Lattice constant c: calculated and measured

Ti5Sn3 (P63/mcm)
- calculated, DFT-PBE: 5.445 Å
- calculated, DFT-PBEsol: 5.373 Å
- calculated, DFT-r2SCAN: 5.426 Å
- measured: 5.454 Å (D8_8, Mn5Si3 type)
- measured: 5.451 Å (X-ray diffraction)
- measured: 5.45 Å (D8_8)

SrAuBi (P63/mmc)
- calculated, DFT-r2SCAN: 8.836 Å
- calculated, DFT-PBE: 8.896 Å
- measured: 8.674 Å (295 K, X-ray diffraction)
- measured: 8.677 Å (diffraction)

Sr2CuFeO3S (P4/nmm)
- calculated, DFT-r2SCAN: 15.61 Å
- calculated, DFT-PBEsol: 15.54 Å
- measured: 15.644 Å (300 K, synchrotron powder X-ray diffraction)

α-Zn3P2
- calculated, DFT-PBEsol: 11.22 Å
- calculated, r2SCAN0: 11.35 Å
- calculated, DFT-HSE06: 11.4 Å
- calculated, r2SCAN+D3: 11.26 Å
- calculated, DFT-r2SCAN: 11.32 Å
- calculated, DFT (LDA): 11.12 Å
- calculated, DFT-PBE: 11.43 Å
- calculated, vdW-DF-cx: 11.28 Å
- measured: 11.473 Å (tetragonal)